First-principles data

According to DFT (PBEsol), the (010) surface of alpha-RuP4 (P21/c) (11.6 Å film) has an E_vac − E_VBM of 5.16 eV.
At the HSE06 hybrid DFT level, a (100)-oriented surface of tetragonal Ag2GaBO4 (#82) (7.3 Å film) shows an E_vac − E_VBM of 6.08 eV.
According to DFT (PBEsol), the (10-10) surface of Al2GaB3N6 (P31m) (4.3 Å film) has an E_vac − E_VBM of 5.00 eV.
At the HSE06+D3 level, an ultrathin sheet of monoclinic ordered ZrS1.5Se0.5 (#12) (1 layer) shows an E_vac − E_VBM of 6.70 eV. When ZrS1.5Se0.5 (alloy, P-3m1) is measured, the ionisation energy is 6.74 eV ((001) face, photoemission threshold).
According to WC, a (100)-oriented surface of tetragonal Tl2HgSnTe4 (#121) (12.6 Å film) has an E_vac − E_VBM of 5.21 eV.
According to r²SCAN+D3(BJ), a sheet of HfZrS4 (C2/c) (1 layer) has an E_vac − E_VBM of 6.75 eV.
According to DFT (PBEsol), a (100)-oriented surface of orthorhombic Mg2HgZn2Te5 (#44) (8.9 Å film) has an E_vac − E_VBM of 5.38 eV.
At the HLE17 level, Te substituting for S (site 1 of 3) in a sheet of Pt2S3Se (16.7% Te) (remark: doubtful) shows an E_vac − E_VBM of 6.80 eV.
At the DFT (PBEsol) level, a (11-20)-oriented surface of rhombohedral NaYTl2Cl6 (#148) (11.3 Å film) shows an E_vac − E_VBM of 6.76 eV.
According to r2SCAN meta-GGA, the (100) surface of InGaSSe (Pmn21) (5.8 Å film) has an E_vac − E_VBM of 5.49 eV.
According to r2SCAN meta-GGA, the (110) surface of TiMnPtAl (F-43m) (8.5 Å film) has an E_vac − E_VBM of 4.67 eV.
At the SG4 level, a (100)-oriented surface of tetragonal Rb4GaI5 (#79) (5.6 Å film) shows an E_vac − E_VBM of 4.95 eV.
According to DFT (PBEsol), a (010)-oriented surface of monoclinic NiWO4 (#13) (5.6 Å film) (remark: not the ground state) has an E_vac − E_VBM of 7.18 eV.
According to DFT-LDA, a sheet of ZrF4 has an E_vac − E_VBM of 10.17 eV.
At the HSE06 hybrid DFT level, the (010) surface of K3Na2I5 (Immm) (6.8 Å film) shows an E_vac − E_VBM of 6.49 eV.
According to r2SCAN meta-GGA, a sheet of TiGeTe4 has an E_vac − E_VBM of 4.83 eV.
According to r2SCAN meta-GGA, a (100)-oriented surface of orthorhombic Cu2GeSe3 (#36) (11.7 Å film) has an E_vac − E_VBM of 4.83 eV.
According to HSE06 hybrid DFT, a (11-20)-oriented surface of rhombohedral LiNbO2 (#160) (10.1 Å film) has an E_vac − E_VBM of 3.32 eV.
At the DFT-LDA level, a slab model of the (110) surface of LiCl (about 12 Å thick, with Ag for the outermost Li) shows an E_vac − E_VBM of 6.13 eV.
At the DFT (PBEsol) level, a (100)-oriented surface of monoclinic LuHOSe (#11) (5.1 Å film) shows an E_vac − E_VBM of 5.32 eV.
According to mTASK, a (11-20)-oriented surface of trigonal MgCd3S3Se (#156) (10.4 Å film) has an E_vac − E_VBM of 6.12 eV.
According to r2SCAN meta-GGA, a neutral sulfur-on-selenium antisite (S_Se) (site 3 of 4) in a sheet of Sn3GeS4Se4 (36-atom cell) has an E_vac − E_VBM of 6.33 eV.
According to DFT-LDA, a sheet of TiSn2S6 (R-3) (1 layer) has an E_vac − E_VBM of 6.80 eV.
According to HSE12, selenium on the sulfur site (Se_S) (next to 2 Cu and 2 Zr) in a sheet of Cu2ZrS3 (1 in 18) has an E_vac − E_VBM of 6.18 eV.
According to r2SCAN meta-GGA, the (010) surface of K4ThO4 (C2/m) (7.5 Å film) has an E_vac − E_VBM of 2.73 eV.
At the HISS level, a (010)-oriented surface of monoclinic La2CoPtO6 (#14) (5.8 Å film) shows an E_vac − E_VBM of 6.17 eV.
According to r²SCAN+rVV10, a (100)-oriented surface of tetragonal YAuO (#129) (5.7 Å film) has an E_vac − E_VBM of 3.78 eV.
According to HSE03, an ultrathin sheet of monoclinic ZrSnPtS6 (#8) (2 layers) has an E_vac − E_VBM of 6.90 eV.
At the HSE06 hybrid DFT level, a (11-20)-oriented surface of rhombohedral In2Ga2N3As (#160) (5.3 Å film) (remark: doubtful: this k-mesh is coarse for a metal) shows an E_vac − E_VBM of 5.37 eV.
According to HISS+SOC, a (100)-oriented surface of tetragonal In2GaAsSb2 (#119) (8.8 Å film) has an E_vac − E_VBM of 5.06 eV.
According to HSE06 hybrid DFT, a (100)-oriented surface of orthorhombic ordered Hg0.5Zn0.5Se (#33) (10.7 Å film) has an E_vac − E_VBM of 6.04 eV.
At the r2SCAN meta-GGA level, a (001)-oriented surface of monoclinic Cs2Po5 (#12) (15.9 Å film) shows an E_vac − E_VBM of 3.29 eV.